Task: estimate the PET-OMat-S (machine-learned potential) result for Ba2IrPtIn4 [Amm2].
Answer: volume per atom 27.5 Å^3/atom

Q: What does PBEsol give for ZnNa2SiSe4 [#82] (P = 4 GPa)?
A: The volume per atom is 22.0 Å^3/atom.

Q: What does SevenNet-0 (machine-learned potential) give for Cs2TiCl2Br4 [I4/mmm]?
A: The volume per atom is 36.4 Å^3/atom.

Task: estimate the r2SCAN result for ordered Sn0.375Ge0.3125Si0.3125 [#156] ((0001) biaxial strain, ε = +1%).
Answer: volume per atom 26.7 Å^3/atom

As measured, unstrained MoO2 (P42/mnm) has a volume of 11.02 Å³/atom (diffraction).
Task: estimate the PET-OMat-S (machine-learned potential) result for tetragonal molybdenum dioxide ((110) biaxial strain, ε = +0.75%).
Answer: volume per atom 12.1 Å^3/atom

Q: What does r2SCAN give for Ga2Pd5Sr [#71] ((100) biaxial strain, ε = -2.4%)?
A: The volume per atom is 17.5 Å^3/atom.

In experiments on unstrained In2O3 (R-3c), the volume is 12.61 Å³/atom (diffraction).
Q: What does PBEsol give for indium(III) oxide [#36] ((001) biaxial strain, ε = +1.5%)?
A: The volume per atom is 19.7 Å^3/atom.

Task: estimate the rev-vdW-DF2 result for ordered BiSe1.75S0.25 [#8] (ε_[010] = -1.6%, uniaxial).
Answer: volume per atom 27.1 Å^3/atom

Q: What does AM05 give for NiLaMg2Ba [#123]?
A: The volume per atom is 28.1 Å^3/atom.

Task: estimate the LDA result for bromoform (CHBr3) [#173] (P = 4 GPa).
Answer: volume per atom 17.4 Å^3/atom

Task: estimate the PBEsol result for FeRhMnHf [#111].
Answer: volume per atom 14.1 Å^3/atom

Task: estimate the r2SCAN result for ordered Hg0.8Zn0.2Se0.2Te0.8 [#119].
Answer: volume per atom 32.9 Å^3/atom